Within r2SCAN, orthorhombic TiCoAl (Cmcm, No. 63) is found to have a V/N of 13.5 Å3/atom.

trigonal Mo<sub>2</sub>CoNi<sub>2</sub>Si<sub>4</sub> (P-3m1, No. 164) was studied in PET-OMat-S (machine-learned potential), where its V/N equals 14.1 Å3/atom.

Within PET-OMat-S (machine-learned potential), trigonal Ta<sub>4</sub>Nb<sub>5</sub> (P-3m1, No. 164) is found to have a V/N of 18.3 Å3/atom.

monoclinic Sr<sub>2</sub>IrCd<sub>2</sub> (C2/m, No. 12) was studied in HSE06, where its V/N equals 29.0 Å3/atom.

tetragonal TiMoPd (P4/nmm, No. 129) was studied in r2SCAN-L, where its V/N equals 15.7 Å3/atom.

Within PBEsol, orthorhombic Ag<sub>5</sub>Sn (Cmmm, No. 65) is found to have a V/N of 17.6 Å3/atom.

Within r2SCAN+D3(BJ)-ATM, ScIn2AlN4 (R3m) is found to have a V/N of 11.1 Å3/atom.

AgAl (Fd-3m) was studied in r2SCAN+D4, where its V/N equals 16.3 Å3/atom. When AgAl (R-3m) is measured, the volume is 17.18 Å³/atom (diffraction).

Within r2SCAN, orthorhombic Hf<sub>3</sub>TiN (Amm2, No. 38) is found to have a V/N of 17.6 Å3/atom.

monoclinic Nb<sub>2</sub>MoS<sub>5</sub>Se (Cm, No. 8) was studied in r2SCAN+D3(BJ), where its V/N equals 19.2 Å3/atom.

Within PBEsol, orthorhombic Al<sub>2</sub>GaPAs<sub>2</sub> (Imm2, No. 44) is found to have a V/N of 22.0 Å3/atom.

Within PET-MAD-S 1.6 (machine-learned potential), monoclinic Cd<sub>2</sub>Si<sub>2</sub>P<sub>3</sub>As (C2, No. 5) is found to have a V/N of 21.9 Å3/atom.

Within r2SCAN, monoclinic Si<sub>3</sub>CO<sub>8</sub> (C2, No. 5) is found to have a V/N of 14.0 Å3/atom.

Within PBEsol, rhombohedral Cu<sub>2</sub>Sn<sub>3</sub> (R-3c, No. 167) is found to have a V/N of 20.6 Å3/atom.

Within MACE-MPA-0 (machine-learned potential), trigonal Al<sub>3</sub>NiPt (P3m1, No. 156) is found to have a V/N of 15.1 Å3/atom.

Within r2SCAN, orthorhombic Nb<sub>2</sub>Co<sub>3</sub>Ir<sub>3</sub> (Fmmm, No. 69) is found to have a V/N of 13.4 Å3/atom.